Q: What does PBE give for Ti₄Ir₇Ge₆ (Im3̄m) (remark: doubtful: it includes the strain energy of another functional's geometry)?
A: The formation energy is -0.54 eV per atom.

Task: estimate the r2SCAN result for Ca₂TiCrO₆ (P4/mmm) (remark: doubtful: it includes the strain energy of another functional's geometry).
Answer: formation energy -3.00 eV per atom

Task: estimate the PBE result for Mn₂Sb (P6̄2m).
Answer: formation energy 0.21 eV per atom
Experimentally, Mn2Sb (P4/nmm) has a formation enthalpy of -7.8 kcal/mol, or -0.113 eV/atom (298 K).

Q: What does PBEsol give for GeSi₅ (Imm2)?
A: The formation energy is 0.01 eV per atom.

Task: estimate the r²SCAN+D3(BJ) result for klockmannite CuSe.
Answer: formation energy -0.16 eV per atom
In experiments on it, the formation enthalpy is -39.5 kJ/mol (298 K).

Q: What does PET-MAD-S 1.6 (machine-learned potential) give for CaMgBiF (P4/nmm)?
A: The formation energy is -1.95 eV per atom.

Task: estimate the PBEsol result for sulvanite-type Cu₃NbS₄.
Answer: formation energy -0.63 eV per atom

Q: What does PBEsol give for ordered Ba₀.₅Sr₀.₅HfO₃ (Imm2)?
A: The formation energy is -3.51 eV per atom.

Task: estimate the PBE result for ordered Ta₀.₅Nb₀.₅C (P6̄m2) (P6̄m2-ordered, unlike-pair fraction 62%).
Answer: formation energy -0.23 eV per atom

Task: estimate the PBE result for VMn₂Co₆Pd₃ (R3̄m).
Answer: formation energy 0.04 eV per atom

Task: estimate the SevenNet-l3i5 (machine-learned potential) result for NaTaO₃ (Amm2).
Answer: formation energy -2.64 eV per atom
Experimentally, NaTaO3 (orthorhombic perovskite, Pnma) has a formation enthalpy of -1378 kJ/mol (powder, 298 K, oxide melt solution calorimetry with thermochemical cycle).

Task: estimate the PBEsol result for Zr3Si3N8 (R3) (remark: doubtful: it includes the strain energy of another functional's geometry).
Answer: formation energy -1.42 eV per atom

Q: What does PBE give for ZrSi₃C₄ (P3m1) (remark: doubtful: it includes the strain energy of another functional's geometry)?
A: The formation energy is -0.11 eV per atom.

Q: What does PET-OMat-S (machine-learned potential) give for inverse perovskite Lu₃InN?
A: The formation energy is -1.04 eV per atom.

Q: What does MS2 give for ZrTi₂NbSi₈ (Pm) (remark: doubtful: it includes the strain energy of another functional's geometry)?
A: The formation energy is -0.41 eV per atom.

Task: estimate the PBE result for WSiC2 (P63mc).
Answer: formation energy 0.27 eV per atom

Task: estimate the PBEsol result for Mn₃Ir₃Sn₂ (P4mm).
Answer: formation energy 0.03 eV per atom

Q: What does LDA give for Ga3P2Sb (P3m1)?
A: The formation energy is -0.24 eV per atom.

Q: What does PBE give for ordered GeS₀.₅Te₀.₅ (P4/mmm)?
A: The formation energy is -0.06 eV per atom.

Task: estimate the MACE-MPA-0 (machine-learned potential) result for AlN (F-43m).
Answer: formation energy -1.45 eV per atom
In the lab, AlN (hexagonal, P63mc) shows a formation enthalpy of -318.6 kJ/mol.

Task: estimate the PBEsol result for t-ZrO₂.
Answer: formation energy -3.69 eV per atom
Experiment gives ZrO2 (monoclinic, P21/c) a formation enthalpy of -1094.3 kJ/mol (298 K).

Task: estimate the MACE-MPA-0 (machine-learned potential) result for TiCrC (P3m1).
Answer: formation energy -0.39 eV per atom

Task: estimate the PBEsol result for ordered AlP₀.₆Sb₀.₄ (R3m) (remark: doubtful: it includes the strain energy of another functional's geometry).
Answer: formation energy -0.31 eV per atom

Q: What does PBE give for TaWCN (R3m) (remark: doubtful: it includes the strain energy of another functional's geometry)?
A: The formation energy is -0.43 eV per atom.

Task: estimate the PBEsol result for ZrSi₂N₄ (P2₁/m).
Answer: formation energy -1.19 eV per atom

Q: What does PBEsol give for TaSnSi (P3₂12)?
A: The formation energy is -0.15 eV per atom.

Q: What does r²SCAN+rVV10 give for ordered Mg₀.₅Cd₀.₅Te (Cm)?
A: The formation energy is -0.77 eV per atom.

Task: estimate the PET-MAD-S 1.6+D3(BJ) (machine-learned potential) result for ordered Sb₂Se₀.₅Te₂.₅ (Cm).
Answer: formation energy -0.13 eV per atom

Task: estimate the PBE result for HfTi₄Al₂N₇ (R3m).
Answer: formation energy -1.50 eV per atom

Task: estimate the PBE result for ordered HgSe₀.₂Te₀.₈ (Imm2) (remark: doubtful: it includes the strain energy of another functional's geometry).
Answer: formation energy -0.20 eV per atom

Task: estimate the MS2 result for CoNi₂Cu (I4̄m2) (remark: doubtful: it includes the strain energy of another functional's geometry).
Answer: formation energy 0.05 eV per atom

Task: estimate the SevenNet-0 (machine-learned potential) result for TaPbSe₂ (P6̄m2).
Answer: formation energy -0.66 eV per atom